Calculated properties

| crystal | symmetry | system | functional | remark | result | experimental value |
|---|---|---|---|---|---|---|
| Ba3SSe2 | No. 187 | - | PBE+D3 | without LO-TO splitting | highest zone-center phonon 246 cm⁻¹ | - |
| Ga3AlSb4 | No. 160 | - | LDA | - | lattice constant a 4.301 Å; lattice constant c 42.04 Å; density 5.351 g/cm³; mean distance to the nearest neighbour 2.626 Å; shortest distance from Al to its first shell of neighbours 2.638 Å; longest distance from Al to its first shell of neighbours 2.654 Å | - |
| LaCoIn2 | No. 63 | - | PBE | - | volume 23.5 Å³ per atom | - |
| NbMoS3Se | No. 156 | biaxially strained by +2.4% in the (10-10) plane | rev-vdW-DF2 | - | density of states within about 0.2 eV of the Fermi level 0.471 states/eV per atom; energy relative to the unstrained cell 6.853 meV/atom; mean in-plane stress, positive in tension 2.439 GPa | - |
| In3NAs2 | No. 119 | - | PBEsol | - | density 6.044 g/cm³; mean distance to the nearest neighbour 2.430 Å; lattice constant a 4.058 Å; lattice constant c 16.96 Å; mean distance from the In site to its first shell of neighbours 2.430 Å | - |
| In4Se3S | - | two-dimensional (2D) nanosheet, strained +2.4% along both in-plane axes | PBEsol | - | hole mass (harmonic mean over directions) 3.570 m_e | - |
| ZrTi3Si3Ge | Pm | - | PET-OMat-S (machine-learned potential) | - | shear modulus (Hill average) 82.81 GPa; Young's modulus (Hill average) 207.0 GPa | - |
| CdHgS2 | No. 115 | - | LDA | without LO-TO splitting | highest zone-center phonon 289 cm⁻¹ | - |
| ZrMoS4 | - | two-dimensional (2D) nanosheet | PBEsol | - | work function 6.14 eV | - |
| Fe3CoPd3 | No. 107 | - | PBEsol | - | density of states within about 0.2 eV of the Fermi level 0.789 states/eV per atom; spin polarisation near the Fermi level -57.53 %; largest spin moment on one atom 2.798 μB | - |
| BaSnO3 | R-3 | - | HSE06@PBE | - | theoretical smallest direct gap 4.720 eV | BaSnO3 (cubic perovskite, Pm-3m): smallest direct gap 3.57 eV (single crystal, 300 K, STEM-EELS) |
| Cu3Au5 | No. 139 | -1.6% uniaxial strain parallel to [110] | EAM (force field) | - | volume 14.6 Å³ per atom | - |